First-principles data

[DFT (r2SCAN)] CdNbAu2 (P4/mmm) (remark: without LO-TO splitting): ω_max(Γ) = 186 1/cm
[r2SCAN+rVV10] TiSeTe (No. 186) (remark: without LO-TO splitting): ω_max(Γ) = 306 1/cm
[rVV10] HfSnO4 (No. 12) (remark: without LO-TO splitting): ω_max(Γ) = 588 1/cm
[DFT (PBEsol)] Y2PdAg (No. 123), -2% biaxial strain in the (110) plane (remark: without LO-TO splitting): ω_max(Γ) = 183 1/cm
[DFT (r2SCAN)] ordered Sc0.5In0.5WN3 (No. 6), -3% biaxial strain in the (100) plane (remark: without LO-TO splitting): ω_max(Γ) = 995 1/cm
[rigid-ion Morse (force field)] Ba3Ca4O7 (No. 71) (remark: without LO-TO splitting): ω_max(Γ) = 548 1/cm
[DFT (PBEsol)] NaGeSb (No. 186), -1% biaxial strain in the (0001) plane (remark: without LO-TO splitting): ω_max(Γ) = 220 1/cm
[DFT (PBEsol)] BaBeGeO4 (No. 8) (remark: without LO-TO splitting): ω_max(Γ) = 861 1/cm
[Stillinger-Weber (force field)] zinc telluride (No. 136) (remark: without LO-TO splitting): ω_max(Γ) = 309 1/cm; vs measured: ZnTe (zinc blende, F-43m): highest zone-centre phonon = 177 cm⁻¹ (single crystal, 300 K, off-resonance Raman)
[HISS] NbPt (P2/m) (remark: without LO-TO splitting): ω_max(Γ) = 232 1/cm
[hybrid DFT (HSE06)] K2AgRhH6 (No. 164) (remark: without LO-TO splitting): ω_max(Γ) = 1866 1/cm
[r2SCAN+D3(BJ)-ATM] Rb2Li2ThO4 (C2/m), +0.75% biaxial strain in the (010) plane (remark: without LO-TO splitting): ω_max(Γ) = 573 1/cm